First-principles data

crystal	symmetry	system	theory	result	experimental value
HfSi₅N₈	I4̄, No. 82	under uniaxial strain of -1.6% in the [001] direction	DFT (PBEsol)	lattice constant a 6.709 Å; lattice constant c 6.479 Å; density 4.907 g/cm³; mean distance to the nearest neighbour 1.756 Å; shortest distance from N to its first shell of neighbours 1.707 Å; longest distance from N to its first shell of neighbours 1.809 Å	-
alpha-germanium selenide	-	under uniaxial strain of +0.75% in the [001] direction	r2SCAN+rVV10	lattice constant a 10.99 Å; lattice constant b 3.792 Å; lattice constant c 4.569 Å; density 5.287 g/cm³; mean distance to the nearest neighbour 2.557 Å; shortest distance from Se to its first shell of neighbours 2.557 Å	GeSe (orthorhombic alpha-GeSe, Pnma): a = 10.833, b = 3.836, c = 4.395 Å (single crystal, 250.7 K, Pnma setting, single-crystal XRD, on the paper's own axes); unstrained GeSe (orthorhombic, Pnma): density 5.529 g/cm³